monoclinic Zn<sub>2</sub>MgO<sub>3</sub> [Cc]; BEEF-vdW; theoretical smallest direct gap: 1.748 eV [lab value: Zn2MgO3 (alloy, P63mc): band gap = 3.99 eV (film, optical transmission)]
orthorhombic AlGaS<sub>3</sub> [Cmc2<sub>1</sub>]; HSE06+D3; theoretical smallest direct gap: 3.765 eV; harmonic mean of the directional hole effective masses: 1.308 mₑ
ScGa2AlO6 [C2/c], (001) surface, 10.3 Å film; r2SCAN+rVV10; theoretical smallest direct gap: 3.278 eV
(001)-oriented monoclinic InIrO<sub>4</sub> surface [P2<sub>1</sub>/c], slab thickness = 5.2 Å; TASK; theoretical smallest direct gap: 0.379 eV